Calculated properties

At the DFT (r2SCAN) level, RbAu (Pm-3m) shows an E_f of -0.30 eV/atom.

At the hybrid DFT (HSE06) level, CsAsSe2 (#8) shows a net magnetization of 0.00 μ_B/atom.

At the Boltzmann equation in PBEsol level, NaRhSeS (P3m1) (temperature: 300) shows a mean κ_L at 300 K (BTE, PBEsol) of 8.62 W m⁻¹ K⁻¹.

At the r²SCAN+rVV10 level, CsAu (cesium auride) (#221) shows a computed smallest valence-to-conduction band separation at the same k-point of 1.67 eV.

According to DFT (r2SCAN), LuYO2Cl2 (P4mm) has a computed band gap of 5.48 eV.

At the DFT (r2SCAN) level, BeSnF4 (#4) shows a crystallographic density D_x of 3.91 g/cm³ and an atomization energy per atom of 4.71 eV/atom.

According to r²SCAN+rVV10, Ca6PN3 (R3) has an atomic volume of 19.6 Å³ per atom.

At the r²SCAN+rVV10 level, RbInSe2 (rubidium indium diselenide) (#122) shows an atomic volume of 33.1 Å³ per atom. Experiment gives RbInSe2 (C2/c) a volume of 32.77 Å³/atom (diffraction).

At the DFT (r2SCAN) level, TiCoSi (P-62m) shows an E_f of -0.74 eV/atom.

According to r²SCAN+rVV10, LuAgTe2 (#10) has a net magnetization of 0.00 μ_B/atom.

According to hybrid DFT (HSE06), RaPb2F6 (Immm) (no spin) has an E_f of -2.89 eV/atom.

At the DFT (PBE) level, SrCu2SiSe4 (#23) shows a crystallographic density D_x of 4.79 g/cm³, a signed distance to the hull of all other phases (positive above) of 33 meV atom⁻¹ and an atomization energy per atom of 3.68 eV/atom.

At the DD-RSH-CAM with spin-orbit coupling level, Ag2CdTeI2 (Imm2) shows a computed band gap of 2.55 eV.

At the DFT (PBEsol) level, TaSbO4 (#9) shows a computed band gap of 2.54 eV. In the lab, TaSbO4 (Pna21) shows a band gap of 3.7 eV (powder, diffuse reflectance).

At the optB86b-vdW level, NaMgN (#129) shows a computed smallest valence-to-conduction band separation at the same k-point of 0.91 eV.

According to DFT (r2SCAN), Li3WO4 (#2) has an E_f of -2.30 eV/atom.

At the r²SCAN+rVV10 level, bcc thallium metal shows an E_f of 0.01 eV/atom.

According to PBEsol, at 300 K with vibrations, AgLaO2 (#166) has a vibrationally corrected PBEsol equilibrium volume at 300 K of 19.03 Å³ per atom.

According to hybrid DFT (HSE06), cadmium gallate spinel has a computed band gap of 3.40 eV. As measured, it has a band gap of 3.5 eV (powder, diffuse reflectance).

At the DFT (r2SCAN) level, Y3Co (#62) shows a net magnetization of 0.00 μ_B/atom.

At the DFT (r2SCAN) level, Na2TlBi (#225) shows a net magnetization of 0.00 μ_B/atom.

At the DFT (r2SCAN) level, Li2LuNi (#63) shows a crystallographic density D_x of 5.12 g/cm³, an atomization energy per atom of 3.20 eV/atom and a density of states at the Fermi energy of 0.553 per eV per atom.

According to DFT (r2SCAN), LiPdTl2 (#225) has a crystallographic density D_x of 11.15 g/cm³, a signed distance to the hull of all other phases (positive above) of 14 meV atom⁻¹, an atomization energy per atom of 2.72 eV/atom and a density of states at the Fermi energy of 0.31 per eV per atom.

At the r²SCAN+rVV10 level, TiGeF6 (#148) shows a net magnetization of 0.00 μ_B/atom.

At the optB86b-vdW level, NbON (niobium oxynitride) (#29) shows a crystallographic density D_x of 6.51 g/cm³ and a signed distance to the hull of all other phases (positive above) of 45 meV atom⁻¹.

According to DFT (r2SCAN), orthorhombic MgSiN2 (Pna21) has a computed smallest valence-to-conduction band separation at the same k-point of 5.18 eV. When MgSiN2 (Pna21) is measured, the smallest direct gap is 6.35 eV (film, optical transmittance).

According to DFT (r2SCAN), Nb3As2Se5 (#107) has a computed band gap of 1.02 eV.

According to r²SCAN+rVV10, YSe2 (yttrium diselenide) (#129) has a flat-surface solar absorptance of 48 %, a LSPR quality factor −ε′/ε″ (λ = 633 nm) of 0.00, a power reflection coefficient at 633 nm of 48 %, a visible light transmittance of a film 10 nm thick of 79 % and a difference in %R between polarizations (λ = 633 nm) of 30 points.

According to hybrid DFT (HSE06), Ba4Ti3Si3O16 (#7) has a computed smallest valence-to-conduction band separation at the same k-point of 5.56 eV.

At the DFT (r2SCAN) level, LaMg2Si2 (#123) shows a computed band gap of 0.00 eV.

At the DFT (r2SCAN) level, LaGaAl (P-6m2) shows an electron-phonon resistivity at 300 K of 42.3 μΩ·cm.

At the r²SCAN with independent particles and G0W0's gap, where absorption reaches 1 per μm level, LuAs2P3 (#11) (gap: G0W0, wavelength: 1064, thickness: 500) (remark: by direct transitions alone, 0.44 eV above the indirect gap) shows an optical absorption edge taken at α = 1 μm⁻¹ of 1.05 eV.